compound, space group, system, functional, remark, result, experiment
Mg1 Zr3, No. 25, -, PET-OMat-S (machine-learned potential), -, E_f 0.07 eV per atom, -
RhCu7, Fm-3m, -, DFT-PBEsol, -, frequency of the lowest Γ-point optical mode (negative values denote imaginary frequencies) 109.3 cm⁻¹, -
FeSi2, P4/mmm, -1.6% biaxial strain in the (001) plane, DFT-r2SCAN, -, average volume per atom 11.9 Å³ per atom, unstrained FeSi2 (P4/mmm): volume 12.47 Å³/atom (diffraction)
manganese(III) fluoride (MnF3), No. 221, -, DFT-PBEsol, without LO-TO splitting, highest phonon wavenumber at q = 0 (without LO–TO splitting) 512 cm⁻¹, -